DFT results

When Fe1 Mn3 Ni12 (space group P4/mmm, No. 123) is calculated with SevenNet-l3i5 (machine-learned potential), the c44 is 101.5 GPa. When LaLuAl2O6 (space group P4/mmm) is calculated with SevenNet-0 (machine-learned potential), the c44 is 108.6 GPa, the polycrystalline Poisson's ratio ν (Hill average) is 0.268, the polycrystalline longitudinal sound velocity is 6.837 km s⁻¹, the v_t (polycrystal) is 3.850 km s⁻¹ and the Θ_D (elastic) is 582.4 K. We ran SevenNet-l3i5 (machine-learned potential) on Eu2 S1 Te1 (space group P4/mmm, No. 123) and found that its c44 is 16.87 GPa, its polycrystalline Poisson's ratio ν (Hill average) is 0.229, its polycrystalline longitudinal sound velocity is 3.326 km s⁻¹, its v_t (polycrystal) is 1.972 km s⁻¹ and its Θ_D (elastic) is 207.3 K. When Mo2 N3 W1 (space group P-6m2, No. 187) is calculated with PET-MAD-S 1.6 (machine-learned potential), the c44 is 233.3 GPa, the polycrystalline Poisson's ratio ν (Hill average) is 0.261, the polycrystalline longitudinal sound velocity is 6.819 km s⁻¹, the v_t (polycrystal) is 3.877 km s⁻¹ and the Θ_D (elastic) is 595.6 K. When Ca1 Cu2 Se4 Sn1 (space group I-42m, No. 121) is calculated with MACE-MPA-0 (machine-learned potential), the c44 is 9.26 GPa, the polycrystalline Poisson's ratio ν (Hill average) is 0.407, the polycrystalline longitudinal sound velocity is 3.537 km s⁻¹, the v_t (polycrystal) is 1.401 km s⁻¹ and the Θ_D (elastic) is 158.6 K. We ran vdW-DF-cx on P1 Pb1 Te1 Y1 (space group P4/mmm, No. 123) and found that its c44 is 18.11 GPa, its polycrystalline Poisson's ratio ν (Hill average) is 0.262, its polycrystalline longitudinal sound velocity is 4.092 km s⁻¹, its v_t (polycrystal) is 2.325 km s⁻¹ and its Θ_D (elastic) is 252.9 K. We ran PET-MAD-S 1.6 (machine-learned potential) on Hf1 N3 Nb1 Ti1 (space group P3m1, No. 156) and found that its c44 is 174.5 GPa, its polycrystalline Poisson's ratio ν (Hill average) is 0.266, its polycrystalline longitudinal sound velocity is 6.522 km s⁻¹, its v_t (polycrystal) is 3.681 km s⁻¹ and its Θ_D (elastic) is 553.2 K. We ran SevenNet-0 (machine-learned potential) on Mg6GaSn (space group P4/mmm) and found that its c44 is 5.83 GPa, its polycrystalline Poisson's ratio ν (Hill average) is 0.411, its polycrystalline longitudinal sound velocity is 3.945 km s⁻¹, its v_t (polycrystal) is 1.535 km s⁻¹ and its Θ_D (elastic) is 185.7 K. We ran MACE-MPA-0 (machine-learned potential) on Al2 C1 O1 Ti4 (space group P-3m1, No. 164) and found that its c44 is 108.2 GPa. When Hf2 N5 Nb3 (space group R-3m, No. 166) is calculated with PET-MAD-S 1.6 (machine-learned potential), the c44 is 159.6 GPa, the polycrystalline Poisson's ratio ν (Hill average) is 0.301, the polycrystalline longitudinal sound velocity is 5.962 km s⁻¹, the v_t (polycrystal) is 3.183 km s⁻¹ and the Θ_D (elastic) is 473.1 K. We ran PET-OMat-S (machine-learned potential) on Hf1 N7 Ti4 V2 (space group R3m, No. 160) and found that its c44 is 174.6 GPa. We ran SevenNet-l3i5 (machine-learned potential) on Fe1 Mn1 O6 Sr2 (space group P4/mmm, No. 123) and found that its c44 is 76.84 GPa. When Al2 C3 Hf5 (space group R-3m, No. 166) is calculated with SevenNet-l3i5 (machine-learned potential), the c44 is 73.29 GPa, the polycrystalline Poisson's ratio ν (Hill average) is 0.279, the polycrystalline longitudinal sound velocity is 4.847 km s⁻¹, the v_t (polycrystal) is 2.686 km s⁻¹ and the Θ_D (elastic) is 353.4 K. We ran SevenNet-l3i5 (machine-learned potential) on Al2 C4 Ti3 V3 (space group P3m1, No. 156) and found that its c44 is 71.41 GPa, its polycrystalline Poisson's ratio ν (Hill average) is 0.284, its polycrystalline longitudinal sound velocity is 7.554 km s⁻¹, its v_t (polycrystal) is 4.150 km s⁻¹ and its Θ_D (elastic) is 603.4 K. When KBr (space group Pm-3m) is calculated with DFT-r2SCAN, the c44 is 6.20 GPa, the polycrystalline Poisson's ratio ν (Hill average) is 0.273, the polycrystalline longitudinal sound velocity is 3.215 km s⁻¹, the v_t (polycrystal) is 1.796 km s⁻¹ and the Θ_D (elastic) is 188.7 K. When KBr (Fm-3m) is measured, the longitudinal speed of sound is 3.075 km/s (isotropic speed) and the transverse speed of sound is 1.7 km/s (at 298 K). When KBr (phase not stated) is measured, the Debye temperature is 177 K (79 to 417 K, calorimetric, Debye fit to specific heat over the temperature range). When KBr (rocksalt, Fm-3m) is measured, the Poisson's ratio is 0.3. When Ag3 Co3 Fe2 (space group P4mm, No. 99) is calculated with EAM (force field), the c44 is 80.76 GPa, the polycrystalline Poisson's ratio ν (Hill average) is 0.341, the polycrystalline longitudinal sound velocity is 4.691 km s⁻¹, the v_t (polycrystal) is 2.302 km s⁻¹ and the Θ_D (elastic) is 321.5 K. When In1 N3 Y2 (space group P-3m1, No. 164) is calculated with MACE-MPA-0 (machine-learned potential), the c44 is 76.04 GPa, the polycrystalline Poisson's ratio ν (Hill average) is 0.263, the polycrystalline longitudinal sound velocity is 6.434 km s⁻¹, the v_t (polycrystal) is 3.650 km s⁻¹ and the Θ_D (elastic) is 498.6 K. We ran rigid-ion Morse (force field) on Mg3 O7 Zn4 (space group R3m, No. 160) (R3m configuration, 29% heteroatomic pairs) and found that its c44 is 29.71 GPa. We ran DFT-PBEsol on Lu1 O3 Sc1 (space group R3m, No. 160) and found that its c44 is 68.63 GPa, its polycrystalline Poisson's ratio ν (Hill average) is 0.334, its polycrystalline longitudinal sound velocity is 6.058 km s⁻¹, its v_t (polycrystal) is 3.025 km s⁻¹ and its Θ_D (elastic) is 432.1 K. We ran DFT-PBE on As1 Ga3 P1 Sb1 (space group P3m1, No. 156) (remark: doubtful) and found that its c44 is 32.90 GPa, its polycrystalline Poisson's ratio ν (Hill average) is 0.234, its empirical-model Hv is 5.562 GPa, its polycrystalline longitudinal sound velocity is 4.666 km s⁻¹, its v_t (polycrystal) is 2.748 km s⁻¹ and its Θ_D (elastic) is 311.0 K. We ran MACE-MPA-0 (machine-learned potential) on Co3PdMn2 (space group P3m1) and found that its c44 is 66.02 GPa, its polycrystalline Poisson's ratio ν (Hill average) is 0.238, its polycrystalline longitudinal sound velocity is 4.944 km s⁻¹, its v_t (polycrystal) is 2.900 km s⁻¹ and its Θ_D (elastic) is 418.3 K. We ran GFN1-xTB (tight binding) on N5 Nb1 Ti4 (space group R-3m, No. 166) and found that its c44 is 100.5 GPa. When Cl6 Cs2 La1 Li1 (space group P4/mmm, No. 123) is calculated with PET-MAD-S 1.6 (machine-learned potential), the c44 is 9.84 GPa. When Pb2 Se2 Sn1 Te1 (space group P-3m1, No. 164) is calculated with SevenNet-l3i5 (machine-learned potential), the c44 is 34.59 GPa, the polycrystalline Poisson's ratio ν (Hill average) is 0.287, the polycrystalline longitudinal sound velocity is 3.138 km s⁻¹, the v_t (polycrystal) is 1.716 km s⁻¹ and the Θ_D (elastic) is 181.6 K.